Computed values

optB88-vdW predicts that Pb₂In₂S₃Po₂ in P3̄m1, #164 ((0001) in-plane biaxial strain of +1.6%) has a density of states N(E) averaged over approximately E_F ± 0.2 eV of 0.077 states/eV per atom.

PBEsol gives MAX-phase Ta₂GaC a density of states N(E) averaged over approximately E_F ± 0.2 eV of 0.379 states/eV per atom.

OFR2 predicts that NbW₃S₄Se₄ in Imm2, #44 has a density of states N(E) averaged over approximately E_F ± 0.4 eV of 0.309 states/eV per atom.

SevenNet-l3i5+D3(BJ) (machine-learned potential) gives Cs₂PdS₂ in Immm, #71 a V/N of 28.8 Å³/atom.

r²SCAN+SOC gives BaNiPb₂ in Cmcm, #63 (uniaxial strain ε = +1% along [100]) a density of states N(E) averaged over approximately E_F ± 0.2 eV of 0.637 states/eV per atom.

r2SCAN gives In₃Al₂P₅ in C2/m, #12 an E_f of -0.18 eV atom⁻¹.

PBEsol gives CdSiAs2 in Pmn21 a density of states N(E) averaged over approximately E_F ± 0.4 eV of 0.129 states/eV per atom and a total energy with respect to the I4̄2d-ordered phase of 81.02 meV/atom.

PBEsol predicts that V2GaC in P63/mmc (-1% biaxial strain in the (0001) plane) has a V/N of 11.4 Å³/atom.

PBEsol predicts that Ag3AlS4 in Pc has an E_f of -0.30 eV atom⁻¹.

HSE06 predicts that Cs₂SnPbSe₆ in P1, #1 ((001) in-plane biaxial strain of +2%) (remark: doubtful: it relaxed to a cell whose proportions differ from the given one's by over 8%) has a V/N of 38.8 Å³/atom.

LDA gives CoNi₃ in I4/mmm, #139 an E_f of 0.00 eV atom⁻¹.

rev-vdW-DF2 predicts that strontium indate in R3̄m, #166 has a calculated lowest direct bandgap of 0.892 eV. In experiments on SrIn2O4 (Pnma), the optical gap is 3.8 eV (from a Tauc plot, at an unstated temperature, by diffuse reflectance, on a powder).

MACE-MPA-0 (machine-learned potential) gives BaMg₆Ag₄ in P6̄m2, #187 a Voigt–Reuss–Hill shear modulus of 19.38 GPa, a Hill-averaged Young's modulus of 49.96 GPa, an elastic modulus C11 of 63.17 GPa, an elastic modulus C12 of 28.66 GPa, an elastic modulus C13 of 28.14 GPa and an elastic modulus C33 of 59.08 GPa.

HSE06 gives AlSbSSe3 in P1 an E_f of -0.47 eV atom⁻¹.

vdW-DF3-opt2 predicts that face-centered cubic argon has a calculated band gap of 8.40 eV. As measured, it has a band gap of 14.15 eV.

LDA gives BaZn₂As₂ in P3̄m1, #164 ((0001) biaxial strain, ε_∥ = +2%, ε_⊥ = 0) a strain energy per atom of 8.299 meV/atom and an average in-plane normal stress (+ tensile, − compressive) of 2.737 GPa.